First-principles data

Compound, Symmetry, System, Method, Remark, Result, lab value
CdHgSSe, P3m1, -, r2SCAN meta-GGA, doubtful: the gap is so narrow that the bands may be inverted, hole effective mass m_h* harmonically averaged over directions 0.090 m_0, -
GaBiO4, "P3_121, no. 152", -, HSE06@PBE, -, calculated lowest direct bandgap 2.434 eV, -
orthorhombic Sr2Si, "Pnma, no. 62", (010) plane strained biaxially by +0.75%, DFT-LDA, -, calculated energy gap 0.26 eV, -
In2AlGaAs4, "Pm, no. 6", "ε_[100] = +0.5%, uniaxial", SevenNet-l3i5 (machine-learned potential), -, mean atomic volume 26.7 Å^3/atom, -
Hf3ZrS7Se, "Cm, no. 8", "ε_[010] = -1.2%, uniaxial", PBE+D3(BJ), -, hole effective mass m_h* harmonically averaged over directions 0.302 m_0; elastic strain energy 1.426 meV per atom; longitudinal stress in uniaxial tension (+) or compression (−) -1.672 GPa, -
HfN, "P6_3/mmc, no. 194", "ε_[0001] = +3.6%, uniaxial", DFT (PBE), -, calculated energy gap 0.00 eV, "unstrained HfN (Fm-3m): band gap = 0 eV (a metal, no gap)"
Ta2AsP, "Imm2, no. 44", (001) plane strained biaxially by +0.5%, PET-OMat-S (machine-learned potential), -, mean atomic volume 16.8 Å^3/atom, -
Ag2Ga2SeSTe2, -, nanosheet, DFT (PBE), -, ⟨d_NN⟩ 2.570 Å; out-of-plane distance between the outermost atoms 3.982 Å; unit-cell edge length a 3.670 Å; lattice constant b 8.040 Å; Ag-site bond length averaged over the 4 nearest neighbours 2.735 Å, -
ScAlO3, "R3, no. 146", (0001) plane strained biaxially by -1%, DFT-LDA, doubtful, hole effective mass m_h* harmonically averaged over directions 3.247 m_0, -
B2 NiAl, -, "ε_[001] = -2.4%, uniaxial", DFT (PBEsol), -, mean atomic volume 11.7 Å^3/atom, unstrained NiAl (Pm-3m): volume = 11.96 Å³/atom (diffraction)
Cu2ZnSnS4, I-4, -0.8% biaxial strain in the (001) plane, MACE-MPA-0 (machine-learned potential), -, elastic strain energy 0.518 meV per atom; mean in-plane stress σ_∥ (positive = tensile) -0.516 GPa, -
WMo3, "Cmmm, no. 65", "ε_[010] = -3%, uniaxial", r2SCAN meta-GGA, without LO-TO splitting, highest-frequency Γ mode without LO–TO splitting 266 cm-1, -
Mg3Zn5S8, "Pm, no. 6", (100) plane strained biaxially by -2%, r2SCAN meta-GGA, -, average electron effective mass 0.22 m_0, -
LiAg3Cl2Br2, "P4mm, no. 99", "ε_[100] = +2%, uniaxial", DFT (PBE), -, c-axis lattice parameter 11.26 Å; calculated density 5.060 g/cc; ⟨d_NN⟩ 2.691 Å; min. Cl–1NN distance 2.453 Å; longest Cl–X distance (X = first-shell neighbor) 2.863 Å; average strain perpendicular to the loading direction -0.819 %, -
SiPt, I-4m2, -, revPBE, -, calculated energy gap 0.00 eV, "SiPt (B31, Pnma): band gap = 0 eV (a metal, no gap)"
CoTi, Pm-3m, on the lattice of CoFe, EAM (force field), -, bulk modulus B 349 GPa, unstrained CoTi (Pm-3m): bulk modulus = 154 GPa
WMoS4, "Pm, no. 6", -, DFT-LDA, -, mean atomic volume 17.2 Å^3/atom, -
In4N3P, "P-43m, no. 215", -, r2SCAN meta-GGA, -, formation energy from the elements -0.02 eV per atom, -
Ga2PAs, "P3m1, no. 156", "ordering with P3m1 symmetry, 33% of pairs unlike", GLLB-SC, -, calculated energy gap 1.74 eV, "GaP0.5As0.5 (alloy, F-43m): band gap = 2.05 eV"
MoPtS4, "P-6m2, no. 187", -, PBE+D3(BJ), -, formation energy from the elements -0.39 eV per atom, -
SnGeBi4S8, "C2/m, no. 12", -, rev-vdW-DF2, -, mean distance between the S site and its first-shell neighbors 2.851 Å, -
Li2TaNbO6, C2/m, -, DFT (PBE), doubtful: it includes the strain energy of another functional's geometry, formation energy from the elements -2.62 eV per atom, -
WTe2, -, "nanosheet, ε_xx = +3%, other strain components zero, x ∥ shortest lattice vector", DFT (PBEsol), -, average electron effective mass 0.29 m_0, -
Ba2VGe2O8, "P4bm, no. 100", -, PBE+U, -, magnetization M 0.08 μB/atom, -